Computed values

We ran PBE on a (001)-oriented surface of tungsten titanium oxide (WTiO₄) (space group #14) (d_slab = 9.9 Å) and found that its surface energy is 0.73 J/m2.
When a freestanding sheet of BiSbSe₂Te (space group #160) (2-layer slab) is calculated with HSE06@PBE (remark: doubtful), the E_vac − E_VBM is 5.46 eV.
When LaCuOS (space group P4/nmm) is calculated with MACE-MPA-0+D3(BJ) (machine-learned potential), the enthalpy of formation is -2.22 eV per atom.
We ran PET-MAD-S 1.6 (machine-learned potential) on zirconium tin hydride (ZrSnH₃) (space group #63) and found that its volume per atom is 12.0 Å^3/atom.
We ran PBEsol on a (010)-oriented surface of potassium yttrium silver oxide (KY₂AgO₄) (space group #12) (d_slab = 3.4 Å) and found that its E_vac − E_VBM is 3.84 eV.
When a (001)-oriented surface of Pd₃Ni intermetallic (space group #15) (d_slab = 6.6 Å) is calculated with r2SCAN, the magnetic moment is 0.51 μB per atom.
We ran PBE0@PBE on the (110) surface of zinc-blende ZnSe (space group F-43m) (8.0 Å film) and found that its theoretical min. direct gap is 3.638 eV. Experiment gives bulk ZnSe (F-43m) a band gap of 2.7 eV (bulk).
When β-manganese(II) pyrovanadate is calculated with HSE03, the theoretical bandgap energy is 1.13 eV. Experimentally, it has a band gap of 1.75 eV (beta, monoclinic thortveitite-like, powder, UV-vis diffuse reflectance).
We ran PBE on a (101̄0)-oriented surface of wurtzite indium(III) nitride (d_slab = 12.4 Å) and found that its electron affinity (EA) is 4.91 eV. In experiments on InN (P63mc), the electron affinity is 5.8 eV (approximate).
When the neutral Sb_Al defect (site 6 of 6) in Al₂BiSb (space group #6) (24-atom supercell, referenced to the pure elements) is calculated with PBE (remark: doubtful), the defect formation enthalpy ΔHf is 1.28 eV.
We ran PBEsol on a (100)-oriented surface of ordered In₀.₂Ga₀.₈As (space group #82) (d_slab = 13.7 Å) and found that its E_vac − E_VBM is 4.97 eV.
We ran PET-OMat-S (machine-learned potential) on hafnium molybdenum nickel silicide (HfMoNi₂Si₈) (space group #10) and found that its enthalpy of formation is -0.25 eV per atom.
We ran PBE on the neutral v_In defect (site 2 of 2) in scandium indium aluminum nitride (Sc₂In₂AlN₅) (space group #160) (supercell size: 40 atoms) (remark: doubtful) and found that its net μ_spin per cell is 0.353 Bohr magnetons and its maximum spin magnetic moment on a single atom is 0.231 Bohr magnetons.
We ran r2SCAN on AsIn₄PSb₂ (space group #111) (remark: doubtful: it includes the strain energy of another functional's geometry) and found that its enthalpy of formation is -0.27 eV per atom.
We ran LDA on the neutral v_W defect in WCu intermetallic (space group #123) ((001) biaxial strain ε = -3%, 32-atom cell, W-rich limit) (remark: doubtful: it includes the strain energy of another functional's geometry) and found that its defect formation enthalpy ΔHf is 1.73 eV.
When a (100)-oriented surface of titanium tungsten oxide (TiWO₅) (space group #31) (d_slab = 7.6 Å) is calculated with revPBE, the theoretical bandgap energy is 2.16 eV.